First-principles data

Q: What does optPBE-vdW give for WRh3Al2 (P4/mmm)?
A: The average volume per atom is 14.0 A^3/atom.

Task: estimate the PBEsol result for Ti2Pt3Zn2 (R-3m).
Answer: average volume per atom 15.8 A^3/atom

Q: What does r2SCAN give for NbCo3NiAg (R3m) (remark: doubtful)?
A: The average volume per atom is 12.8 A^3/atom.

Q: What does MACE-MPA-0 (machine-learned potential) give for IrRhCo2Al4 (P4/mmm)?
A: The average volume per atom is 12.7 A^3/atom.

Q: What does PET-OMat-S (machine-learned potential) give for antiperovskite Fe3NiN?
A: The average volume per atom is 10.7 A^3/atom.

Task: estimate the MEAM (force field) result for Pt2Al (Pnma).
Answer: average volume per atom 14.5 A^3/atom

Q: What does r2SCAN give for LaZnAl (C2/m)?
A: The average volume per atom is 23.1 A^3/atom.

Task: estimate the MACE-MPA-0 (machine-learned potential) result for BaCdSeSO8 (P1).
Answer: average volume per atom 14.9 A^3/atom

Task: estimate the r2SCAN+rVV10 result for Ca2Ni2GaC (Immm).
Answer: average volume per atom 17.6 A^3/atom

Task: estimate the HSE06 result for TaTi4WRu6 (Imm2).
Answer: average volume per atom 14.5 A^3/atom

Q: What does HSE06 give for CaPt3Si (I4mm)?
A: The average volume per atom is 17.8 A^3/atom.

Q: What does PBEsol give for SrH4N2 (I41/amd)?
A: The average volume per atom is 11.5 A^3/atom.
In the lab, it shows a volume of 11.58 Å³/atom (diffraction).

Task: estimate the r2SCAN result for CsAgBr2 (P4/nmm).
Answer: average volume per atom 36.0 A^3/atom
In experiments on CsAgBr2 (Cmcm), the volume is 33.86 Å³/atom (diffraction).

Q: What does EAM (force field) give for MgZr2Ti (P4/mmm)?
A: The average volume per atom is 21.1 A^3/atom.

Q: What does BEEF-vdW give for Ca2Cu4SiAs3 (P-4m2)?
A: The average volume per atom is 17.9 A^3/atom.

Q: What does PBEsol give for GdLaO2 (R-3m)?
A: The average volume per atom is 15.3 A^3/atom.